We ran rev-vdW-DF2 on Sn2TaSe2 (space group P63/mmc) and found that its net magnetization is 0.00 μB per atom. When the (011̄8) surface of SnGe (space group R3̄m) is calculated with r2SCAN meta-GGA, the specific surface energy is 0.89 J/m^2. We ran Boltzmann equation in the hybrid HSE06 on rhombohedral LaAlO3 (space group R-3c) and found that its relative coherence contribution to the lattice thermal conductivity at 300 K (BTE, HSE06) is 8.00 %, its highest-to-lowest directional ratio of lattice thermal conductivity κl at 300 K obtained by solving the BTE with HSE06 is 1.33, its κL along the lowest-κ direction at 300 K (HSE06, BTE) is 8.07 W m⁻¹ K⁻¹, its average fractional linewidth Γ/ω at T = 300 K from the HSE06 phonon BTE is 2.20 % and its HSE06 lattice thermal conductivity κ_lat at 300 K, averaged over x, y and z is 9 W m⁻¹ K⁻¹. In experiments on it, the thermal conductivity is 11.5 W/(m K) (295 K, dc heated bar). We ran r2SCAN meta-GGA on orthorhombic BIT (space group Aea2) and found that its density ρ is 7.93 g/cm³, its ΔE vs. competing phases is -16 meV per atom and its cohesion energy is 5.30 eV atom⁻¹. When Bi4Ti3O12 (Aea2) is measured, the density is 7.85 g/cm³ (orthorhombic).